hybrid DFT (HSE06) run on Cs5P5Se12 (P-4) finished: lattice constant a = 14.253 Å, lattice constant c = 7.769 Å [lab value: a = 13.968, c = 7.546 Å (292 K, diffraction)]
HISS run on Ca12Al14O33 (I-4), at the r²SCAN equilibrium geometry finished: calculated band gap = 3.78 eV [lab value: Ca12Al14O33 (I-43d): band gap = 7.0 eV (stoichiometric insulating C12A7, approximate)]
revTPSS run on AgGaTe2 (I-42d) finished: lattice constant a = 6.345 Å, lattice constant c = 12.109 Å [lab value: a = 6.301, c = 11.96 Å (chalcopyrite, 298 K)]
DFT (LDA) run on ZrI3 (Pmmn) finished: formation energy = -0.96 eV/atom [lab value: ZrI3 (phase not stated): formation enthalpy = -397.48 kJ/mol (298 K)]